orthorhombic InOBr (indium oxybromide) (space group Pmmn, No. 59)
functional: r²SCAN, of the electrons alone, at long wavelengths
refractive index n: 1.922
birefringence magnitude: 0.202

matteuccite (NaHSO₄·H₂O)
functional: r²SCAN, of the electrons alone, at long wavelengths
refractive index n: 1.463
birefringence magnitude: 0.048
measured: refractive index 1.43 (at 589 nm, least principal value)

monoclinic As₆Ca₅P₂ (space group C2/m, No. 12)
functional: r²SCAN, of the electrons alone, at long wavelengths
refractive index n: 3.050
birefringence magnitude: 0.135

rhombohedral CsF₃Ge (space group R3m, No. 160)
functional: r²SCAN, of the electrons alone, at long wavelengths
refractive index n: 1.566
birefringence magnitude: 0.001